First-principles data

crystal & symmetry & system & theory & remark & result & measured \\
\hline
HoIr2 & Fd-3m & - & LAK & - & formation energy -0.91 eV/atom & - \\
mcconnellite (CuCrO2) & - & - & optB88-vdW & without LO-TO splitting & ω_max(Γ) 661 cm⁻¹ & highest zone-centre phonon 702.7 cm⁻¹ (3-layer polytype, powder, Raman) \\
LiGdF4 & I41/a & - & r2SCAN0 & in its own antiferromagnetic order & net magnetic moment μ 0.00 Bohr magnetons per atom & - \\
Ba6BiB3S12 & P21/c & - & BEEF-vdW & - & formation energy -1.50 eV/atom & - \\
beta-K2SO4-type Ba2SiO4 & - & r2SCAN-optimized structure & QSGW with the vertex & - & calculated smallest direct gap 8.77 eV & - \\
alpha-Ce3Al & - & - & revPBE+D3 & - & Ce spin magnetic moment ms 0.00 μB & - \\
perovskite KMgF3 & Pm-3m & - & HSE06+D3 & - & isotropic modulus of rigidity 52.3 GPa; isotropic Young's modulus 129 GPa; orientation-averaged Poisson's ratio 0.229; elastic stiffness constant C11 152 GPa; elastic stiffness constant C12 43.0 GPa; elastic stiffness constant C13 43.0 GPa & shear modulus 48.9 GPa (298 K, ultrasonic pulse superposition), Poisson's ratio 0.234 (perovskite, single crystal, 298 K, Hill average of single-crystal constants, ultrasonic pulse), C11 138.5 GPa (298 K, ultrasonic pulse superposition), C12 43.6 GPa \\
CrSb2 & Pnnm & - & AM05 & - & longitudinal wave velocity vl 4.46 km/s; transverse sound velocity vt 2.60 km/s; TD 305 K & Debye temperature 290 K (marcasite/loellingite type, 90 K, calorimetric, maximum of the temperature-dependent Debye temperature) \\